DFT results

tetragonal Ge₃SnSe₂Te₂ (P4mm), ε = +1.6% along [110], all other strain components zero / WC / theoretical minimum direct band gap 0.442 eV
In4B2N5As (P3m1) / r2SCAN+rVV10 / mean atomic volume 14 Å^3/atom
Sr4CaZn (P4/mmm), -2.4% biaxial strain in the (001) plane / PET-MAD-S 1.6 (machine-learned potential) / mean atomic volume 43 Å^3/atom
NaCl-type InP, ε_[110] = +1.6%, uniaxial / PET-OMAD-S (machine-learned potential) / mean atomic volume 20 Å^3/atom [experiment: unstrained InP (F-43m): volume 25.41 Å³/atom (diffraction)]